With WC, we obtain for AgInS2 (R-3m) a formation energy of -0.4 eV/atom. Calculations on SnAuAgO₂ (#15) with PBEsol yield an electron effective mass of 0.41 m_e. With r2SCAN, we obtain for V2GaC (P63/mmc) a volume of 12 Å³/atom. Calculations on BSiGeAs (#24) ((1,1) superlattice) with r2SCAN yield a formation energy of 0.0 eV/atom. With r2SCAN, we obtain for SnCu₅ (#155) a density of 9.196 g/cm³, a mean distance to the nearest neighbour of 2.603 Å, a lattice constant a of 4.594 Å, a lattice constant c of 12.94 Å and a mean distance from Cu to its 12 nearest neighbours of 2.647 Å. With PBEsol, we obtain for Ni₃Pd (#194) a magnetic moment of 0.6 μB/atom. When Ni0.75Pd0.25 (alloy, Fm-3m) is measured, the saturation moment per atom is 0.59 μB. With r2SCAN, we obtain for Cu₂GeS₃ (copper germanium sulphide) (#44) a volume of 18 Å³/atom. With PBEsol, we obtain for MgCaRbCsSb₂ (#6) ((2,2) superlattice) (remark: doubtful) a static dielectric constant of 12.